Simulation summary

hexagonal N3 Ta2 W1(10-10) slab [P-62m], 17.9 Å film; PET-MAD-S 1.6 (machine-learned potential); surface energy σ 2.97 J/m2
FeB-type HfSi(100) slab [Pnma], 6.9 Å film; optB88-vdW; calculated band gap E_g 0.00 eV
trigonal Bi1 Ge1 Sb3 Te7 [P3m1], neutral germanium-on-tellurium antisite defect (Ge_Te) (site 6 of 7), 36-atom cell, from the pure elements; rev-vdW-DF2; E_f 1.57 eV
monoclinic Mo4 S5 Se1 Te2 [Cm], 2D slab, 2 layers; r2SCAN+D3(BJ); average nearest-neighbor distance ⟨d_NN⟩ 2.461 Å; out-of-plane distance between the outermost atoms 10.23 Å; mean layer spacing 6.641 Å
vacancy-ordered double perovskite Rb₂PtI₆(111) slab, 12.9 Å film; HSE06@PBE; ionisation energy 6.07 eV
InScAl2O6 [P21/c], (010) surface, 7.7 Å film; GGA-PBE; calculated band gap E_g 1.61 eV
Zr2Te2P, sheet; GGA-PBEsol; lattice parameter along the a axis 3.775 Å; b 6.534 Å; average nearest-neighbor distance ⟨d_NN⟩ 2.716 Å; out-of-plane distance between the outermost atoms 6.642 Å; average bond length from Zr to its 6 closest atoms 2.746 Å
LaLuO3 [Pnma], (100) surface, 12.0 Å film; PBE+D3(BJ); calculated direct band gap 3.124 eV; vs measured: bulk LaLuO3 (perovskite, Pnma): optical gap = 5.6 eV
trigonal Mg1 O6 Zn5 [P3m1], nitrogen dopant on an oxygen site (N_O) (site 1 of 6), 1 in 24; GGA-PBE; total spin magnetic moment of the cell 0.988 μB
GaAlN2 [P3m1], neutral Ga vacancy, 36-atom cell; PBE+D3(BJ); total spin magnetic moment of the cell 3 μB; highest spin magnetic moment among all atomic sites 0.228 μB
orthorhombic Fe1 H1 Se2 [Pnma]; GGA-PBE; mean density of states in a window of roughly ±0.4 eV centred on E_F 0.631 states/eV per atom
chalcopyrite MgGeP₂; PBEsol+D3; cell volume per atom 21.9 Å3/atom
hexagonal Au2 Ga2 In1(0001) slab [P6₃/mmc], 13.2 Å film; GGA-PBE; vacuum work function 4.06 eV
orthorhombic Co1 Fe1 Ni1 [Imm2]; LDA (remark: doubtful); mean density of states in a window of roughly ±0.2 eV centred on E_F 1.685 states/eV per atom; spin polarisation in the vicinity of the Fermi level -10.27 %
hexagonal Hg3 Mg5 [P6₃/mcm], neutral missing mercury atom (v_Hg), 32-atom cell, Hg-rich; LAK (remark: doubtful: it includes the strain energy of another functional's geometry); E_f 0.37 eV
monoclinic Br2 Cl4 Li1 Na5 [C2]; WC (remark: doubtful: it includes the strain energy of another functional's geometry); ΔH_f -1.77 eV per atom
trigonal C4 Mo1 Si3 [P3m1], neutral copper at an interstitial site (Cuᵢ), 32-atom cell; r²SCAN (remark: doubtful: the average over energy may be far from the value at the Fermi level itself, and can even change the other way); mean density of states in a window of roughly ±0.4 eV centred on E_F 0.319 states/eV per atom
trigonal C2 Ge5 Si1 [P3m1], neutral missing germanium atom (v_Ge) (next to 3 Ge and 1 Si), 32-atom cell; GGA-PBE; mean density of states in a window of roughly ±0.4 eV centred on E_F 0.155 states/eV per atom
NbSe2 [P63/mmc], sheet, 4 layers; vdW-DF-C09; vacuum work function 5.76 eV; vs measured: NbSe2 (P63/mmc): work function = 5.9 eV
cubic Br1 Mo1 S1 [F-43m], neutral bromine-on-molybdenum antisite defect (Br_Mo), 24-atom cell; GGA-PBE; highest spin magnetic moment among all atomic sites 0.113 μB
rhombohedral Bi1 Li1 O3 [R-3], neutral missing bismuth atom (v_Bi), 40-atom cell; GGA-PBEsol; total spin magnetic moment of the cell 5 μB; highest spin magnetic moment among all atomic sites 0.606 μB
rhombohedral Mg1 Si2 [R-3m]; GGA-PBE (remark: doubtful); mean density of states in a window of roughly ±0.4 eV centred on E_F 0.282 states/eV per atom
Zn4TeSe3 [P-43m]; PBE+U; bulk modulus B 52 GPa
monoclinic Al4 As4 Ga1 Sb1 [Cm], tellurium dopant on an arsenic site (Te_As) (site 4 of 4), 1 in 12; PBE+D3(BJ) (remark: doubtful: the moment doesn't fit the electron count, so bands are partly filled on this k-mesh); total spin magnetic moment of the cell 0.509 μB; highest spin magnetic moment among all atomic sites 0.012 μB
cubic Ti1 V2 W1(110) slab [Fm-3m], 6.5 Å film; SevenNet-0 (machine-learned potential); surface energy σ 2.81 J/m2
rhombohedral Cd3 Se3 Te1 Zn1 [R3m]; LDA; cell volume per atom 27.0 Å3/atom
LiI [Fm-3m], (110) surface, 6.3 Å film; GGA-PBEsol; ionisation energy 5.49 eV; vs measured: LiI (Fm-3m): ionisation energy = 7.3 eV (photoemission threshold)
hexagonal Nb1 Te4 W1 [P-6m2], neutral niobium-on-tellurium antisite defect (Nb_Te) (next to 3 Nb), 24-atom cell; rev-vdW-DF2; mean density of states in a window of roughly ±0.4 eV centred on E_F 0.328 states/eV per atom
tetragonal H4 K1 Na1 Pd1 [I-4m2]; r²SCAN; alloy formation enthalpy from the I4/mmm parent compounds Na₂PdH₄ and K₂PdH₄ 28.38 meV/atom
rhombohedral In2 S3(0001) slab [R-3c], 8.8 Å film; GGA-PBEsol; electron affinity χ 5.09 eV
NiAs-type RhBi(10-10) slab [P6₃/mmc], 10.9 Å film; SevenNet-l3i5 (machine-learned potential); surface energy σ 0.70 J/m2
pyrite-type NiS₂(001) slab [Pa-3], 5.5 Å film; GGA-PBEsol; surface energy σ 0.36 J/m2